First-principles data

B2PAs [I-42d, no. 122], +1.6% uniaxial strain along [001] | PBEsol | harmonic average of the effective mass of holes over crystal directions 0.259 m_e | strain energy per atom 2.621 meV atom⁻¹ | uniaxial stress σ (positive in tension) 4.490 GPa
SnCuHf [P-62m, no. 189] | PBEsol (remark: doubtful: the k-mesh, or the interpolation on it, may be too coarse) | N(E) within ~0.2 eV of E_F 0.480 states/eV per atom
BiYO3 [P-3m1, no. 164] | HSE06 | calculated bandgap 3.18 eV [experiment: BiYO3 (defective fluorite-type cubic, Fm-3m): smallest direct gap 3.6 eV (film, spectroscopic ellipsometry and optical transmission)]
AgNi3Al4 [P-4m2, no. 115], +0.8% uniaxial strain along [001] | r2SCAN | N(E) within ~0.2 eV of E_F 0.323 states/eV per atom | strain energy per atom 0.405 meV atom⁻¹ | uniaxial stress σ (positive in tension) 1.282 GPa
C2H5Cl [P21/c], at 3 GPa | B3PW91 | calculated smallest direct gap 7.448 eV
ScCo2Ga [Cmcm] | r2SCAN | magnetization M 0.46 Bohr magnetons per atom [experiment: ScCo2Ga (Fm-3m): saturation moment per atom 0.125 μB (at 4.2 or 5 K)]
Ti2Ta2Nb2C3 [C2/m], +1.5% biaxial strain in the (001) plane | SevenNet-0 (machine-learned potential) | V/N 14.2 Å^3/atom
SbAlF6 [R-3, no. 148] | r2SCAN | formation energy from the elements -3.11 eV/atom
Ru3Ir [Pm-3m, no. 221] | PBEsol | N(E) within ~0.2 eV of E_F 0.909 states/eV per atom | mean Fermi velocity ⟨v_F⟩ 6.407 10⁵ m/s
CsCl-type AlFe, +0.8% biaxial strain in the (111) plane | rev-vdW-DF2 | V/N 11.8 Å^3/atom [experiment: unstrained AlFe (Pm-3m): volume 12.32 Å³/atom (diffraction)]
NaCrSe2 [P-3m1] | PBEsol | formation energy from the elements -0.77 eV/atom
KAgZn2F6 [P4/mmm] | r2SCAN | formation energy from the elements -2.42 eV/atom
Al3PAsSb [P3m1, no. 156] | HSE06 | calculated smallest direct gap 1.269 eV
CoTiGe [Pnma, no. 62] | PBEsol | N(E) within ~0.4 eV of E_F 0.771 states/eV per atom
Ti2Sn3S4Se6 [P3m1], on the lattice of Hf2Sn3S4Se6 | HSE06+D3(BJ) | calculated smallest direct gap 0.643 eV
Zn3HgSe3Te [P3m1, no. 156] | TASK | conduction-band effective mass 0.12 m_e
Pt3Fe [I4/mmm, no. 139] | LDA (remark: not the ground state) | V/N 14.0 Å^3/atom [experiment: Pt3Fe (Pm-3m): volume 14.42 Å³/atom (diffraction)]
Fe5Ge2 [Ibam, no. 72], +2% biaxial strain in the (001) plane, other dimensions held | r2SCAN (remark: doubtful: it relaxed to a cell whose proportions differ from the given one's by over 8%) | magnetization M 1.89 Bohr magnetons per atom
PtZr3Hf3Sb2 [P-62m, no. 189] | MS-B86bl | V/N 21.4 Å^3/atom
BaLi2SiS3Se [P1] | HSE06 | calculated smallest direct gap 3.464 eV | median photon energy of the optical transitions 7.644 eV
Rh2V3 [C2/c, no. 15] | HSE06 | N(E) within ~0.4 eV of E_F 0.651 states/eV per atom
In2AgMnTe4 [I-42m, no. 121] | PBEsol (remark: without LO-TO splitting) | highest optical phonon frequency at Γ 201 1/cm
C6H12N2O8 [P-1, no. 2] | HSE06+BSE | E_b^exc of the direct-exciton ground state 4.041 eV | lowest bright exciton energy 4.216 eV
Al5Cu3NiRh [P4mm, no. 99] | PBEsol (remark: without LO-TO splitting) | highest optical phonon frequency at Γ 377 1/cm
Sc2BaS4O12 [P-1, no. 2] | MACE-MPA-0 (machine-learned potential) | arithmetic mean of the Voigt and Reuss shear moduli 19.74 GPa | Young's modulus (Voigt–Reuss–Hill average) 51.04 GPa | Poisson's ratio (Hill) 0.292 | longitudinal wave speed c_L in a polycrystal 4.756 km s⁻¹ | v_t (polycrystal) 2.576 km s⁻¹ | θ_D from elastic constants 339.1 K
C6N4 [P-43m, no. 215] | rVV10 | formation energy from the elements 0.34 eV/atom
CuSrO6I [P-31c, no. 163], -1% biaxial strain in the (0001) plane | PET-OMat-S (machine-learned potential) | V/N 14.0 Å^3/atom
FeTa5 [Cmmm, no. 65], spins ferromagnetic | r2SCAN | formation energy from the elements 0.05 eV/atom
Ti2CrPt9 [P4/mmm], -2% biaxial strain in the (110) plane | PBEsol+DMFT | max. long-lived d moment (PM state) 3.791 μB | highest instantaneous on-site magnetic moment of the d electrons 3.968 μB
Al2B2P3As [P3m1, no. 156] | PBEsol (remark: doubtful) | N(E) within ~0.2 eV of E_F 0.085 states/eV per atom
CrCsSO6 [P312, no. 149], spins up-up-down | GAM | magnetization M 0.04 Bohr magnetons per atom
Ge2Te3 [P1, no. 1] | r2SCAN | formation energy from the elements 0.07 eV/atom